AlPO4 in P21 by MGGAC => calculated direct band gap 6.812 eV
ClF2K in R-3m, #166 by HSE06 (remark: doubtful: the cell's symmetry or starting geometry may have kept it from a lower structure) => cell volume per atom 23 Å³ per atom
stannite-type Cu2S4SnZn by PET-OMAD-S (machine-learned potential) (remark: without LO-TO splitting) => highest optical phonon frequency at Γ 339 1/cm; vs expt.: Cu2S4SnZn (I-4): highest zone-centre phonon 352 cm⁻¹ (single crystal, polarised Raman scattering)
Cs2NaTaSe4 in I-42m by r2SCAN => cell volume per atom 36 Å³ per atom
Ge7SiSn2 in Cm, #8 by HSE06 => calculated Eg 0.4 eV
AsB4PSb2 in Amm2, #38, -0.75% (010) biaxial strain by B3LYP => calculated Eg 1.9 eV
CuIn4SSb4 in R3m, #160 by HSE06 => heat of formation -0.1 eV per atom
C2Hf3N2Zr in P-6m2, #187 by LDA => cell volume per atom 12 Å³ per atom
Mo3WN4 in P-6m2, -1.6% uniaxial strain along [11-20] by PET-OMat-S (machine-learned potential) => cell volume per atom 10 Å³ per atom
InGa2TeSe2 in P3m1, +3.6% biaxial strain in the (0001) plane, other dimensions held by MACE-MPA-0+D3(BJ) (machine-learned potential) => total energy per atom referenced to zero strain 19.67 meV atom⁻¹, average in-plane normal stress (+ tensile, − compressive) 2.874 GPa
C2Hf3In2Zr in P3m1, #156 by r2SCAN => phonon-limited in-plane resistivity ρab at 300 K 9.699 uOhm cm, phonon-limited electrical resistivity ρc at 300 K 53.91 uOhm cm, electron-phonon coupling strength λ 0.175, mean free path of electrons at 300 K 15.47 nm
HfW3 in P4/mmm by optB88-vdW => cell volume per atom 17 Å³ per atom